Calculated properties

| Formula | Space group | System | Method | Atomic volume [A^3/atom] | experiment |
|---|---|---|---|---|---|
| Al₂As₃In | Imm2, #44 | - | DFT (r2SCAN) | 24.5 | - |
| CaCuO2 | P4/mmm | +2% biaxial strain in the (100) plane | PET-OMAD-S (machine-learned potential) | 11.8 | - |
| CuIn3P2Se2 | P-4m2 | - | MS1 | 25.4 | - |
| Cs3ClI2 | P-3m1 | - | DFT (r2SCAN) | 53.0 | - |
| C₆Ca₂MgN₆O₆ | R-3, #148 | - | vdW-DF2 | 10.6 | - |
| LiTaF6 | Fm-3m | - | hybrid DFT (HSE06) | 15.2 | - |
| Pd2Au2Zn | I4/mmm | - | DFT (r2SCAN) | 15.5 | - |
| NbS | P-6m2, #187 | - | TM | 15.4 | volume = 15.55 Å³/atom (diffraction) |